Formula & Symmetry & Functional & Calculated VBM–CBM gap [eV] & experimental value \\
\hline
CaPN & P2$_1$/m, No. 11 & AM05 & 0.00 & - \\
RuAl & P4$_2$/mmc, No. 131 & TPSS & 0.00 & RuAl (Pm-3m): band gap 0 eV (metallic, no gap) \\